SrY2O2 (103) in I4/mmm | r2SCAN+rVV10 | WF: 2.82 eV
ZnBeSi2N4 (010) in Pc, against: InP | HSE06, as a correction to r2SCAN+rVV10 | ionization energy (HSE06): 7.20 eV | electron affinity χ calculated with HSE06: 1.27 eV
ordered ZnGe0.125Si0.875Sb0.5As1.5 in P1 | r2SCANh | net magnetization: 0.00 μ_B/atom
Hf7Sn8RuF48 in I4/mmm | r2SCAN0 | calculated bandgap: 3.83 eV
VFe in Fd-3m | r2SCAN | shear modulus: 111 GPa | Young's modulus: 272 GPa; vs experimental value: VFe (Pm-3m): shear modulus = 65.6 GPa (ultrasonic pulse-echo)
RuSb7As24Te48 in Cm | r2SCAN+rVV10 | compression modulus: 23 GPa
TiWRe in Cmcm | r2SCAN+rVV10 | net magnetization: 0.00 μ_B/atom
TaNi5Zn2 (114) in I4/mmm, without spin polarization | r2SCAN | WF: 4.94 eV
Mg4ZrN4 in P-1 | r2SCANh | net magnetization: 0.00 μ_B/atom
BaRhSb2 in Cmcm | PBEsol | shear modulus: 31 GPa | Young's modulus: 82 GPa
Cu17Sn2 (11-20) in R-3m | r2SCAN | specific surface energy: 1.22 J m⁻²
Sr2Ga2O5 in Pbca | HSE06 | calculated minimum vertical gap between the valence and conduction bands: 4.82 eV | calculated Eg^SOC: 4.82 eV
ZrPdSn in F-43m, neutral missing Pd atom (VPd), Pd-rich | r2SCAN+rVV10 | formation enthalpy: 2.70 eV
Nd3TiSb5 in P63/mcm | r2SCAN (remark: 4f moments left out) | net magnetization: 0.00 μ_B/atom
BaZn2O3 in Cmc21 | r2SCAN | E_f: -2.05 eV per atom
Cd5Te4Se in I-4 | DD-RSH-CAM with spin-orbit coupling | calculated bandgap: 1.65 eV; vs experimental value: Cd5Te4Se (alloy, F-43m): band gap = 1.43 eV (photoluminescence)